Computed values

skutterudite Sn<sub>3</sub>Ir<sub>2</sub>S<sub>3</sub> was studied in r2SCAN, where its modulus of rigidity (G) equals 67 GPa and its Young's modulus equals 168 GPa.

Within r2SCAN+rVV10, SnTaS<sub>3</sub> (#2) is found to have a modulus of rigidity (G) of 16 GPa and a Young's modulus of 42 GPa.

Within r2SCAN, Rb2Ir3Ge2As (Cmcm) is found to have a modulus of rigidity (G) of 27 GPa and a Young's modulus of 68 GPa.

Ca<sub>2</sub>TiSiO<sub>6</sub> (#14) was studied in r2SCAN, where its modulus of rigidity (G) equals 128 GPa and its Young's modulus equals 320 GPa. In the lab, Ca2TiSiO6 (Fm-3m) shows a shear modulus of 109 GPa (ultrasonic interferometry).

Within r2SCAN, Y<sub>2</sub>NiRhBi<sub>2</sub> (#115) is found to have a modulus of rigidity (G) of 42 GPa and a Young's modulus of 110 GPa.

Within r2SCAN, Al<sub>4</sub>Si<sub>3</sub>O<sub>12</sub> (#2) is found to have a modulus of rigidity (G) of 131 GPa and a Young's modulus of 319 GPa.

Within r2SCAN, ZnGeN2 (P-62m) is found to have a modulus of rigidity (G) of 64 GPa and a Young's modulus of 169 GPa.

Within r2SCAN, Sc<sub>4</sub>Hf<sub>3</sub>Zr<sub>2</sub>C<sub>6</sub>N<sub>2</sub>HF (#160) is found to have a modulus of rigidity (G) of 137 GPa and a Young's modulus of 328 GPa.

Within r2SCAN+U+rVV10, BaLa2NiO5 (P-421m) is found to have a modulus of rigidity (G) of 42 GPa and a Young's modulus of 112 GPa.

Within r2SCAN, FeRhSn (F-43m) is found to have a modulus of rigidity (G) of 35 GPa and a Young's modulus of 98 GPa.

Within r2SCAN, NaZr2N3 (C2/m) is found to have a modulus of rigidity (G) of 132 GPa and a Young's modulus of 316 GPa.

Within r2SCAN+U, Ni<sub>9</sub>V<sub>2</sub>O<sub>12</sub> (#12) is found to have a modulus of rigidity (G) of 101 GPa and a Young's modulus of 257 GPa.